Calculated properties

Formula & Symmetry & Case & observed & Functional & Atomic volume [Å³ per atom] \\
\hline
ZrSnSe4 & Cmmm & - & - & DFT (r2SCAN) & 27.1 \\
BaAl2Te4 & I422 & - & BaAl2Te4 (P4/nbm): volume = 34.77 Å³/atom (diffraction) & SCAN & 35.8 \\
PtNiSi$_{2}$ & Pmc2$_{1}$ & -1% uniaxial strain parallel to [010] & - & MACE-MPA-0 (machine-learned potential) & 13.7 \\
Si & Pm$\bar{3}$m & +1% (111) biaxial strain & unstrained Si (Fd-3m): volume = 20.02 Å³/atom (diffraction) & GFN1-xTB (tight binding) & 17.6 \\
cubic perovskite PbSnO$_{3}$ & Pm$\bar{3}$m & - & PbSnO3 (Fd-3m): volume = 15.39 Å³/atom (diffraction) & DFT (r2SCAN) & 13.6 \\
Pb$_{2}$SSe & R$\bar{3}$m & - & - & PET-OMat-S (machine-learned potential) & 28.5 \\
W$_{2}$CrO$_{9}$ & Cmmm & - & - & PET-OMAD-S (machine-learned potential) & 14.3 \\
Li2HCl & R-3m & +2% uniaxial strain along [1-100] & - & DFT (PBEsol) & 12.9 \\